{"formula": "monoclinic PtPdNi2Ge4", "sg": "Pm, #6", "xc": "SevenNet-0 (machine-learned potential)", "remark": "without LO-TO splitting", "highest zone-center phonon [cm⁻¹]": 242}
{"formula": "tetragonal MgC2", "sg": "I4/mmm, #139", "xc": "PBE", "remark": "without LO-TO splitting", "highest zone-center phonon [cm⁻¹]": 1891}
{"formula": "orthorhombic ZnB2CGe", "sg": "Pmn2_1, #31", "xc": "PET-OMat-S (machine-learned potential)", "remark": "without LO-TO splitting", "highest zone-center phonon [cm⁻¹]": 1188}
{"formula": "Ag6ZnMg", "sg": "P4/mmm", "xc": "PET-OMAD-S (machine-learned potential)", "remark": "without LO-TO splitting", "highest zone-center phonon [cm⁻¹]": 233}
{"formula": "hexagonal WC", "sg": "P-6m2", "case": "-3% biaxial strain in the (0001) plane", "xc": "LDA", "remark": "without LO-TO splitting", "highest zone-center phonon [cm⁻¹]": 666}
{"formula": "hexagonal-diamond Ge", "sg": "P6_3/mmc, #194", "case": "+3% axial strain along [11-20] at fixed cross-section", "xc": "PBE", "remark": "without LO-TO splitting", "highest zone-center phonon [cm⁻¹]": 269, "lab value": "unstrained Ge (4-layer polytype, P63/mmc): highest zone-centre phonon = 299 cm⁻¹ (powder, Raman)"}
{"formula": "cubic BSb", "sg": "F-43m, #216", "xc": "r2SCAN", "remark": "without LO-TO splitting", "highest zone-center phonon [cm⁻¹]": 602}
{"formula": "orthorhombic Al2PAs", "sg": "Pmn2_1, #31", "case": "+0.8% (001) biaxial strain", "xc": "PBEsol", "remark": "without LO-TO splitting", "highest zone-center phonon [cm⁻¹]": 413}
{"formula": "Sr2GaTaO6", "sg": "I4/m", "case": "-0.5% biaxial strain in the (001) plane", "xc": "PBE", "remark": "without LO-TO splitting", "highest zone-center phonon [cm⁻¹]": 810}
{"formula": "hexagonal VNbC2", "sg": "P-6m2, #187", "xc": "SevenNet-l3i5 (machine-learned potential)", "remark": "without LO-TO splitting", "highest zone-center phonon [cm⁻¹]": 659}
{"formula": "monoclinic AlB2N2P", "sg": "Cm, #8", "xc": "PBE+D3(BJ)", "remark": "without LO-TO splitting", "highest zone-center phonon [cm⁻¹]": 1379}
{"formula": "anatase-type ZrO2", "sg": "I41/amd", "xc": "PBEsol", "remark": "without LO-TO splitting", "highest zone-center phonon [cm⁻¹]": 618, "lab value": "ZrO2 (monoclinic, P21/c): highest zone-centre phonon = 753 cm⁻¹ (powder, Raman spectroscopy)"}
{"formula": "trigonal TiO2", "sg": "P3_221, #154", "xc": "LDA", "remark": "without LO-TO splitting", "highest zone-center phonon [cm⁻¹]": 998, "lab value": "TiO2 (rutile, P42/mnm): highest zone-centre phonon = 826 cm⁻¹ (Raman-active B2g mode)"}
{"formula": "rhombohedral Mg2CdZn2O5", "sg": "R3m, #160", "xc": "MACE-MPA-0 (machine-learned potential)", "remark": "without LO-TO splitting", "highest zone-center phonon [cm⁻¹]": 560}
{"formula": "SnGe2SiO8", "sg": "Pmmm", "xc": "r2SCAN", "remark": "without LO-TO splitting", "highest zone-center phonon [cm⁻¹]": 918}
{"formula": "tetragonal Ga2AlPAs2", "sg": "I-4m2, #119", "case": "-1.2% (100) biaxial strain", "xc": "PBEsol", "remark": "without LO-TO splitting", "highest zone-center phonon [cm⁻¹]": 393}
{"formula": "trigonal SrGaGeH", "sg": "P3m1, #156", "case": "-2% (10-10) biaxial strain", "xc": "PET-OMat-S+D3(BJ) (machine-learned potential)", "remark": "without LO-TO splitting", "highest zone-center phonon [cm⁻¹]": 1183}
{"formula": "monoclinic AuCu3Sn4", "sg": "P2/m, #10", "xc": "SevenNet-0 (machine-learned potential)", "remark": "without LO-TO splitting", "highest zone-center phonon [cm⁻¹]": 207}
{"formula": "tetragonal Zr4CAs4", "sg": "I4/mmm, #139", "xc": "PBEsol", "remark": "without LO-TO splitting", "highest zone-center phonon [cm⁻¹]": 385}
{"formula": "cubic CsSe2O6", "sg": "Fd-3m, #227", "xc": "r²SCAN+D4", "remark": "without LO-TO splitting", "highest zone-center phonon [cm⁻¹]": 545}
{"formula": "rhombohedral ScInAl2O6", "sg": "R3, #146", "case": "-2% (11-20) biaxial strain", "xc": "MACE-MPA-0 (machine-learned potential)", "remark": "without LO-TO splitting", "highest zone-center phonon [cm⁻¹]": 699}
{"formula": "orthorhombic TaMo", "sg": "Cmmm, #65", "case": "applied [100]–[010] shear of +3.6%", "xc": "EAM (force field)", "remark": "without LO-TO splitting", "highest zone-center phonon [cm⁻¹]": 224}
{"formula": "monoclinic SnSi3", "sg": "P2_1/m, #11", "xc": "optB88-vdW", "remark": "without LO-TO splitting", "highest zone-center phonon [cm⁻¹]": 461}
{"formula": "cubic Pt3Hg", "sg": "Pm-3m, #221", "case": "+0.8% (111) biaxial strain", "xc": "PET-OMAD-S (machine-learned potential)", "remark": "without LO-TO splitting", "highest zone-center phonon [cm⁻¹]": 173}
{"formula": "rhombohedral InGaSeTe", "sg": "R3m, #160", "case": "+1% (0001) biaxial strain", "xc": "PBE+D3(BJ)", "remark": "without LO-TO splitting", "highest zone-center phonon [cm⁻¹]": 242}
{"formula": "MgPb", "sg": "Pmma", "case": "+3% biaxial strain in the (001) plane, other dimensions held", "xc": "r2SCAN", "remark": "without LO-TO splitting", "highest zone-center phonon [cm⁻¹]": 149}
{"formula": "tetragonal VSi5C6", "sg": "P-4m2, #115", "xc": "PET-OMAD-S (machine-learned potential)", "remark": "without LO-TO splitting", "highest zone-center phonon [cm⁻¹]": 885}
{"formula": "ScAlN2", "sg": "P4/mmm", "xc": "SCAN", "remark": "without LO-TO splitting", "highest zone-center phonon [cm⁻¹]": 661}
{"formula": "tetragonal YSc4N5", "sg": "I4/m, #87", "xc": "r2SCAN", "remark": "without LO-TO splitting", "highest zone-center phonon [cm⁻¹]": 576}
{"formula": "rhombohedral KO3Cl", "sg": "R3m, #160", "xc": "PBE", "remark": "doubtful; without LO-TO splitting", "highest zone-center phonon [cm⁻¹]": 878, "lab value": "KO3Cl (P21/m): highest zone-centre phonon = 982 cm⁻¹ (Raman)"}
{"formula": "cubic CrIr3", "sg": "Pm-3m, #221", "xc": "r2SCAN", "remark": "without LO-TO splitting", "highest zone-center phonon [cm⁻¹]": 193}
{"formula": "trigonal Te", "case": "ε_[0001] = +1.2%, uniaxial", "xc": "PBE+D3(BJ)", "remark": "without LO-TO splitting", "highest zone-center phonon [cm⁻¹]": 125, "lab value": "unstrained Te (P3221): highest zone-centre phonon = 142 cm⁻¹ (Raman)"}